Task: estimate the B3LYP result for rock-salt CsF (space group Fm-3m).
Answer: shear modulus of a randomly oriented polycrystal 9.95 GPa, effective isotropic Young modulus Y 25.8 GPa, isotropic transverse contraction ratio 0.297, C11 38.1 GPa, C12 12.7 GPa and C13 12.7 GPa
As measured, it has a shear modulus of 9.61 GPa (NaCl structure, polycrystal, 298 K, Voigt-Reuss-Hill average of single-crystal constants, from single-crystal elastic constants), a Young's modulus of 25.41 GPa (NaCl structure, polycrystal, 298 K, Voigt-Reuss-Hill average of single-crystal constants, from single-crystal elastic constants), a Poisson's ratio of 0.323 (NaCl structure, polycrystal, 298 K, Voigt-Reuss-Hill average of single-crystal constants, from single-crystal elastic constants), a C11 of 50.8 GPa (300 K) and a C12 of 13.8 GPa (NaCl structure, single crystal, 298 K, adiabatic, ultrasonic).

Q: What does LAK give for orthorhombic CaIrO3 (space group #63)?
A: The shear modulus of a randomly oriented polycrystal is 78.9 GPa, the effective isotropic Young modulus Y is 205 GPa, the isotropic transverse contraction ratio is 0.298, the C11 is 390 GPa, the C12 is 97.1 GPa and the C13 is 69.9 GPa.

Task: estimate the BEEF-vdW result for jadarite NaLiHSiB3O8.
Answer: shear modulus of a randomly oriented polycrystal 36.5 GPa, effective isotropic Young modulus Y 90.5 GPa, isotropic transverse contraction ratio 0.238, C11 125 GPa, C12 28.9 GPa and C13 15.6 GPa

Task: estimate the DFT (PBEsol) result for β-K2SO4.
Answer: shear modulus of a randomly oriented polycrystal 15.3 GPa, effective isotropic Young modulus Y 39.4 GPa, isotropic transverse contraction ratio 0.285, C11 56.1 GPa, C12 21.0 GPa and C13 19.5 GPa
When it is measured, the shear modulus is 17.4 GPa, the Young's modulus is 44.1 GPa and the Poisson's ratio is 0.27.

Task: estimate the B3LYP result for NaCl-type KI.
Answer: shear modulus of a randomly oriented polycrystal 5.73 GPa, effective isotropic Young modulus Y 14.4 GPa, isotropic transverse contraction ratio 0.260, C11 22.1 GPa, C12 4.0 GPa and C13 4.0 GPa
As measured, KI (Fm-3m) has a shear modulus of 6 GPa, a Young's modulus of 14 GPa, a Poisson's ratio of 0.3, a C11 of 27.1 GPa (ultrasonic pulse technique) and a C12 of 4.3 GPa (rocksalt).

Q: What does DFT (PBE) give for Bi12TiO20 (space group I23)?
A: The shear modulus of a randomly oriented polycrystal is 26.0 GPa, the effective isotropic Young modulus Y is 66.4 GPa, the isotropic transverse contraction ratio is 0.275, the C11 is 102 GPa, the C12 is 22.6 GPa and the C13 is 22.6 GPa.
In the lab, it shows a C11 of 112 GPa (295 K, piezoelectric resonance) and a C12 of 28 GPa (295 K).

Task: estimate the BLYP result for monoclinic Mg7Si4O14(OH)2 (space group #5).
Answer: shear modulus of a randomly oriented polycrystal 79.8 GPa, effective isotropic Young modulus Y 196 GPa and isotropic transverse contraction ratio 0.231

Task: estimate the AM05 result for cubic CdS (space group #216).
Answer: shear modulus of a randomly oriented polycrystal 18.9 GPa, effective isotropic Young modulus Y 51.0 GPa, isotropic transverse contraction ratio 0.354, C11 72.4 GPa, C12 51.2 GPa and C13 51.2 GPa
In experiments on CdS (P63mc), the Young's modulus is 41 GPa (polycrystal, 298 K) and the Poisson's ratio is 0.38. In experiments on CdS (hexagonal, P63mc), the shear modulus is 15 GPa (293 K, polycrystal average from single-crystal data).

Task: estimate the revPBE result for infinite-layer LaNiO2.
Answer: shear modulus of a randomly oriented polycrystal 57.9 GPa, effective isotropic Young modulus Y 152 GPa, isotropic transverse contraction ratio 0.315, C11 266 GPa, C12 122 GPa and C13 61.4 GPa

Task: estimate the revPBE+D3 result for KPb2Cl5 (space group P21/c) (remark: it relaxed far from the starting structure).
Answer: shear modulus of a randomly oriented polycrystal 12.0 GPa, effective isotropic Young modulus Y 31.1 GPa, isotropic transverse contraction ratio 0.292, C11 42.8 GPa, C12 19.7 GPa and C13 19.6 GPa
Experiment gives it a shear modulus of 11 GPa (G44, approximate) and a Young's modulus of 29.9 GPa (E1, approximate).

Task: estimate the DFT (PBEsol) result for cubic BaSnO3 (space group #221).
Answer: shear modulus of a randomly oriented polycrystal 96.7 GPa, effective isotropic Young modulus Y 239 GPa, isotropic transverse contraction ratio 0.236, C11 284 GPa, C12 84.7 GPa and C13 84.7 GPa
Measurements on BaSnO3 (Pm-3m) find a shear modulus of 99.9 GPa (polycrystal, 95% dense, ultrasonic pulse-echo), a Young's modulus of 244 GPa (cubic, ceramic, 298 K, about 95% dense) and a Poisson's ratio of 0.22 (cubic, ceramic).

Task: estimate the AM05 result for rock-salt SrSe (space group #225).
Answer: shear modulus of a randomly oriented polycrystal 28.2 GPa, effective isotropic Young modulus Y 69.5 GPa, isotropic transverse contraction ratio 0.230, C11 99.0 GPa, C12 14.8 GPa and C13 14.8 GPa